Compound	Space group	Case	experimental value	Method	Remark	Result
tetragonal LiSbO<sub>2</sub>	P4mm, #99	-	-	rev-vdW-DF2	-	lowest optical phonon at the zone centre (negative if imaginary) 246.7 cm⁻¹
tetragonal MgS<sub>3</sub>	P-42<sub>1</sub>m, #113	-	-	WC	without LO-TO splitting	highest zone-center phonon 430 cm⁻¹
In3AlN4	Pm	+2% uniaxial strain along [100], other dimensions held	-	mBJ	-	hole mass (harmonic mean over directions) 0.450 m_e
cubic Pb<sub>2</sub>TiSnO<sub>6</sub>	Fm-3m, #225	-	-	SevenNet-l3i5 (machine-learned potential)	-	shear modulus (Hill average) 66.69 GPa; Young's modulus (Hill average) 175.8 GPa; elastic constant C11 259.5 GPa; elastic constant C12 111.5 GPa; elastic constant C44 62.21 GPa
monoclinic Mg<sub>2</sub>SnSiO<sub>6</sub>	Cc, #9	-	-	PBEsol	-	density 4.206 g/cm³; mean distance to the nearest neighbour 1.827 Å; lattice constant a 9.864 Å; lattice constant b 9.220 Å; lattice constant c 5.236 Å; β of the conventional cell 104.9 °
triclinic Zr<sub>2</sub>N<sub>2</sub>O	P1, #1	-4.5% uniaxial strain along [001], other dimensions held	-	HSE06@PBE	-	theoretical smallest direct gap 3.198 eV
trigonal MoNiP<sub>2</sub>	P-3m1, #164	on the lattice of CrNiP2	-	PBEsol	-	density of states within about 0.2 eV of the Fermi level 0.252 states/eV per atom
Sr2CuO4	I4/mmm	+1.5% uniaxial strain along [001]	-	vdW-DF	-	theoretical band gap 0.00 eV
hexagonal Na3Sb	P63/mmc	+1.5% biaxial strain in the (0001) plane, other dimensions held	-	r2SCAN	-	electron effective mass 0.11 electron masses
BaSb2O6	P-31m	+1.6% biaxial strain in the (0001) plane	unstrained BaSb2O6 (P-31m): volume 15.59 Å³/atom (294 K, diffraction)	SevenNet-0 (machine-learned potential)	-	volume 16.6 Å³ per atom
PbSi5C3Ge3	P3m1	on the lattice of NbSi5C3Ge3	-	rSCAN	-	density of states within about 0.4 eV of the Fermi level 0.265 states/eV per atom
K2CuPCl6	Fm-3m	-	-	SevenNet-l3i5 (machine-learned potential)	-	longitudinal speed of sound in a polycrystal 3.794 km/s; transverse speed of sound in a polycrystal 1.345 km/s; elastic Debye temperature 156.6 K
Ga6PAs5	Cm	-2.25% biaxial strain in the (001) plane	-	PBEsol	-	theoretical band gap 0.51 eV
Ni3Sn2Bi2	Cm	+3% uniaxial strain along [100]	-	PBEsol	-	longest distance from Ni to its first shell of neighbours 2.969 Å; mean transverse strain -0.782 %
chlorargyrite (silver chloride)	-	+4.5% shear strain between [001] and [110]	unstrained AgCl (Fm-3m): electron mass 0.43 m_e (polaron)	GFN1-xTB (tight binding)	-	electron effective mass 0.74 electron masses
cubic LuCu<sub>5</sub>	-	-2% biaxial strain in the (001) plane	-	PBE	-	theoretical band gap 0.00 eV